First-principles data

orthorhombic TiRh in Cmcm, no. 63
functional: r²SCAN
formation energy from the elements: -0.8 eV/atom
experiment: TiRh (phase not stated): formation enthalpy = -143 kJ/mol (calorimetry at 1400 K, high-temperature mixing calorimetry)

rhombohedral NaMo<sub>6</sub>Se<sub>2</sub>S<sub>6</sub> in R-3, no. 148, spin polarization neglected
functional: r²SCAN
formation energy from the elements: -0.8 eV/atom

hexagonal Pr<sub>2</sub>Os<sub>3</sub>Rh<sub>3</sub>B<sub>4</sub> in P6/mmm, no. 191
functional: r2SCAN+rVV10
formation energy from the elements: -0.5 eV/atom

SrPdS in Cmcm
functional: r²SCAN
formation energy from the elements: -1.4 eV/atom

tetragonal Ni<sub>2</sub>IrZnN in P4/mmm, no. 123
functional: r²SCAN
formation energy from the elements: 0.0 eV/atom

hexagonal LaBeSi in P-6m2, no. 187
functional: r²SCAN
formation energy from the elements: -0.6 eV/atom

tetragonal TiCuH in P4/mmm, no. 123
functional: r²SCAN
formation energy from the elements: -0.2 eV/atom

tetragonal BaPd<sub>2</sub>Te<sub>2</sub> in I4/mmm, no. 139
functional: PBE
formation energy from the elements: -0.8 eV/atom

orthorhombic ErSc<sub>3</sub>O<sub>6</sub> in Ibca, no. 73
functional: PBEsol
formation energy from the elements: -3.6 eV/atom

PaAsO in P4/nmm
functional: r²SCAN
formation energy from the elements: -2.4 eV/atom

NaY(TeO3)2 in P21/c
functional: r²SCAN
formation energy from the elements: -2.0 eV/atom

LaScF6 in R-3m
functional: r²SCAN
formation energy from the elements: -4.3 eV/atom

orthorhombic LiPa<sub>3</sub>S<sub>8</sub> in Amm2, no. 38
functional: r2SCAN+rVV10
formation energy from the elements: -1.7 eV/atom

cubic CsSnBr3 in Pm-3m
functional: r2SCAN+rVV10
formation energy from the elements: -1.4 eV/atom

trigonal TiS<sub>2</sub> in P-3m1, no. 164
functional: r²SCAN
formation energy from the elements: -1.5 eV/atom
experiment: formation enthalpy = -1.475 eV/atom (powder, combustion calorimetry)

marcasite FeS<sub>2</sub>
functional: r2SCAN+rVV10
formation energy from the elements: -0.6 eV/atom
experiment: formation enthalpy = -169.4 kJ/mol, or -0.5852 eV/atom (marcasite, 298 K)

Cs2OsWO8 in I-42m
functional: r²SCAN
formation energy from the elements: -1.7 eV/atom

ScZrBeAl3 in R-3m
functional: PBEsol
formation energy from the elements: -0.4 eV/atom

HfSeS in P3m1
functional: r2SCAN+rVV10
formation energy from the elements: -1.7 eV/atom

Cs2PdI6 in I4/mmm
functional: r2SCAN+rVV10
formation energy from the elements: -0.9 eV/atom

hexagonal ReCoC in P6<sub>3</sub>mc, no. 186
functional: r²SCAN
formation energy from the elements: 0.3 eV/atom

tetragonal BaHg<sub>2</sub>Pb<sub>2</sub> in I4/mmm, no. 139
functional: PBEsol
formation energy from the elements: -0.4 eV/atom

rhombohedral Pd<sub>2</sub>TeSe<sub>6</sub> in R-3, no. 148
functional: LDA
formation energy from the elements: -0.2 eV/atom

ScOF in Pca21
functional: r²SCAN
formation energy from the elements: -4.1 eV/atom